DFT results

formula, space group, system, method, remark, result, expt.
tin silicide SnSi₅, "I-4m2, no. 119", -, DFT-LDA, doubtful: the gap is so narrow that the bands may be inverted, electron band mass 0.28 m_e, -
cobalt zirconium silicide Co₂ZrSi₂, "I4/mmm, no. 139", "(100)-oriented surface, t_film = 5.6 Å", GGA-PBEsol, -, surface formation energy 2.87 J/m2, -
ordered MoS₁.₅Se₀.₅, "Pmn2₁, no. 31", "neutral vacant S site (Va_{S}) (site 1 of 3), 24-atom cell, chemical potentials of the pure elements", PBE+D3(BJ), -, defect formation enthalpy ΔH_f 3.41 eV, -
ordered W₀.₅Mo₀.₅O₃, "Pm, no. 6", "free-standing 2D crystal, 2L", LAK, doubtful, IP 7.85 eV, -
Ge1 Sb2 Te4, "R3m, no. 160", "free-standing 2D crystal, 1L", HSE, doubtful, electron affinity χ 4.81 eV, -
PtNiSi2, P4mm, "(110) surface, 4.6 Å film", GGA-PBEsol, "doubtful: the cells may differ in a second way, such as a distortion that only some of them made, so their differences needn't come from the stated change", surface formation energy 0.98 J/m2, -
HfO2, P42/nmc, "(100) surface, 5.4 Å film", r²SCAN, doubtful: it includes the strain energy of another functional's geometry, surface formation energy 2.09 J/m2, -
cesium thallium iron fluoride Cs₂TlFeF₆, "Fm-3m, no. 225", "(110)-oriented surface, t_film = 9.9 Å", MACE-MPA-0 (machine-learned potential), -, surface formation energy 0.28 J/m2, -
Ta2NbC3, Immm, "(001) surface, 14.3 Å film", GGA-PBE, -, mean density of states in a window of roughly ±0.2 eV centred on E_F 0.425 states/eV per atom, -
lanthanum lutetium oxide LaLuO₃, "P3m1, no. 156", "(11-20)-oriented surface, t_film = 3.8 Å", HSE06@PBE, -, IP 5.81 eV, -
fluorite CdF₂, "Fm-3m, no. 225", "neutral F interstitial (Fᵢ), 24-atom supercell", GGA-PBE, -, net magnetic moment of the simulation cell (spin only) 1 μ_B; largest single-site spin moment (m_max) 0.446 μ_B, -
ilmenite NaSbO3, R-3, "(11-20) surface, 10.7 Å film", r²SCAN, -, mean nearest-neighbor separation 2.029 Å; height difference between the highest and lowest nuclei in the film 10.32 Å; shortest nearest-neighbor distance 1.853 Å, -
rock-salt CaSe, "Fm-3m, no. 225", -, DFT-LDA, -, incompressibility 57 GPa, bulk modulus 51 GPa (equation of state)
indium gallium aluminum antimonide InGa₂Al₂Sb₅, "R3m, no. 160", "(11-20)-oriented surface, t_film = 8.8 Å", r2SCAN0+D4, -, electron affinity χ 3.54 eV, -
Li3Sb, Pm-3m, -, DFT-LDA, -, cell length a 4.093 Å; calculated density 3.454 g cm⁻³; mean nearest-neighbor separation 2.894 Å; shortest nearest-neighbor distance 2.894 Å, Li3Sb (phase not stated): density 3.2 g/cm³ (290 K)
As1 Ga1 In1 N1, -, "(11-20) slab, around 8 Å in thickness, indices relative to the ordered structure's axes", PBE+D3, -, calculated band gap 0.55 eV, -
Bi1 Sb3 Se4 Te2, -, "neutral vacant Se site (Va_{Se}) (site 1 of 4) in a sheet, 20-atom cell, chemical potentials of the pure elements", GGA-PBEsol, -, defect formation enthalpy ΔH_f 1.37 eV, -
As1 Ga6 P5, "R3, no. 146", "Ga-site Pb (Pb_{Ga}) (site 3 of 4), substituted fraction x = 1/12", r²SCAN, doubtful: it includes the strain energy of another functional's geometry, substitution energy 2.23 eV, -
KTaO3, Pm-3m, -, GGA-PBE, -, average volume per atom 13.0 Å3/atom, "volume 12.69 Å³/atom (298 K, diffraction)"
Mo2 S2 Se1 Te1, -, "Mo-site Fe (Fe_{Mo}) (next to 3 S, 2 Se and 1 Te) in a sheet, 25% Fe doping", GGA-PBE, -, net magnetic moment of the simulation cell (spin only) 2 μ_B; largest single-site spin moment (m_max) 1.906 μ_B, -
LiNbO3-type LiTaO₃, -, "(11-20)-oriented surface, t_film = 7.7 Å", GGA-PBEsol, -, surface formation energy 1.45 J/m2, -
fcc Ag, -, "Sn substitutional (Sn_{Ag}), substituted fraction x = 1/27", BLYP, doubtful, substitution energy 0.27 eV, -
ordered InSe₀.₅S₀.₅, "Pmn2₁, no. 31", "(100)-oriented surface, t_film = 4.0 Å", GGA-PBEsol, -, surface formation energy 0.17 J/m2, -
fluorite-type CoSi₂, "Fm-3m, no. 225", "(110)-oriented surface, t_film = 9.4 Å", GGA-PBE, doubtful: it includes the strain energy of another functional's geometry, surface formation energy 1.71 J/m2, -
La4HfZr3O14, R-3m, -, r²SCAN, -, hole conductivity effective mass (directional harmonic mean) 0.888 m_e; isotropic shear modulus μ (Hill approximation) 90.59 GPa; Young's modulus (Voigt–Reuss–Hill average) 231.0 GPa; largest normal-mode wavenumber at the simulation cell's Brillouin-zone center 748.1 cm⁻¹; mixing energy relative to La₂Zr₂O₇ and La₂Hf₂O₇ in the Fd-3m structure 0.104 meV atom⁻¹; polycrystalline Poisson's ratio ν (Hill average) 0.275, -
intermetallic Co₃Pd₄, "C2/m, no. 12", "(100)-oriented surface, t_film = 5.2 Å", GGA-PBEsol, -, workfunction 4.68 eV, -
ordered Sc₀.₇₅In₀.₂₅N, "P4/mmm, no. 123", "(110)-oriented surface, t_film = 4.6 Å", r2SCAN+D3(BJ)-ATM, -, surface formation energy 1.39 J/m2, -
MoGeSi, I4mm, "(110) surface, 11.6 Å film", GGA-PBE, -, surface formation energy 1.91 J/m2, -
cubic perovskite YAlO₃, -, -, GGA-PBE, -, calculated band gap 2.87 eV, -
iridium cobalt nickel silicide IrCoNiSi₆, "Imm2, no. 44", "(100)-oriented surface, t_film = 3.8 Å", GGA-PBEsol, -, workfunction 4.81 eV, -
Cl6 Cs1 In1 Li1 Rb1, "F-43m, no. 216", -, GGA-PBEsol, -, cell length a 10.16 Å, -
TiH, Fm-3m, -, r²SCAN, -, mean density of states in a window of roughly ±0.4 eV centred on E_F 0.752 states/eV per atom, -